Computed values

* GeTiO4 (space group Cmmm), neutral O vacancy (next to 1 Ge and 2 Ti), 24-atom cell: PBEsol average outward relaxation of the first-neighbor shell around the defect -0.151 Å, largest displacement of a host atom 0.692 Å
* NaLiAsPN4 (space group I-4): PET-MAD-S 1.6 (machine-learned potential) volume 10.9 Å3/atom
* brookite (TiO2), (010)-oriented surface, t_film = 13.9 Å: PBE surface energy per unit area 0.82 J/m² [measured: TiO2 (brookite, Pbca): mean surface energy = 1 J/m² (calorimetry)]
* GeSn3O8 (space group R3m): AM05 (remark: doubtful: it includes the strain energy of another functional's geometry) formation energy from the elements -1.26 eV/atom
* Ag2InGaSe4 (space group C2), neutral Ga vacancy, under +2.4% of biaxial strain in the (110) plane, 32-atom cell: PBEsol average outward relaxation of the first-neighbor shell around the defect -0.092 Å, largest displacement of a host atom 0.210 Å
* orthorhombic GeS (space group Pnma): rev-vdW-DF2 length of lattice vector a 10.57 Å, b lattice parameter 3.686 Å, length of lattice vector c 4.277 Å, D_calc 4.175 g/cc, nearest-neighbor distance averaged over all atoms 2.460 Å, avg. interlayer spacing 5.283 Å [measured: a = 10.47, b = 3.641, c = 4.297 Å (diffraction, on the paper's own axes), density = 4.24 g/cm³ (single crystal, 298 K)]
* (100)-oriented rutile-type SiO2 surface, t_film = 6.4 Å: LDA VBM depth below vacuum 9.21 eV [measured: SiO2 (amorphous): ionisation energy = 9.4 eV]
* K2PdCl4 (space group P4/mmm): PBEsol (remark: doubtful) mh* (harmonic average over directions) 2.651 m0
* As2S3 (space group P-1), ultrathin sheet, 2-layer slab: PET-MAD-S 1.6+D3(BJ) (machine-learned potential) cleaving energy 0.30 J/m²
* K4ICl3 (space group Pm-3m): PBEsol electron effective mass 0.41 m0
* W4S3Se5 (space group P3m1), Mo_W (site 4 of 4), sublattice concentration 1/12: GFN1-xTB (tight binding) theoretical widest DOS gap near the Fermi level EF 1.191 eV, theoretical energy of the lowest unoccupied state relative to the highest occupied state 1.191 eV
* (100)-oriented KCdSb surface (space group P4/nmm), t_film = 11.9 Å: PBEsol surface energy per unit area 0.38 J/m²
* W2S3Se (space group P3m1), biaxially strained by +1% in the (0001) plane: PBE+D3(BJ) length of lattice vector a 3.216 Å, length of lattice vector c 12.26 Å
* In2GaAs3 (space group P3m1): PBE (remark: doubtful: it includes the strain energy of another functional's geometry) formation energy from the elements -0.24 eV/atom
* ZrTiSi2 (space group Pmn21), Bi substituting for Si (next to 2 Si, 4 Ti and 3 Zr), 1 in 16: PBE density of states within about 0.4 eV of the Fermi energy 0.407 states/eV per atom
* (11-20)-oriented Cs3HBr2 surface (space group P-6m2), t_film = 4.9 Å: PBE theoretical bandgap 2.68 eV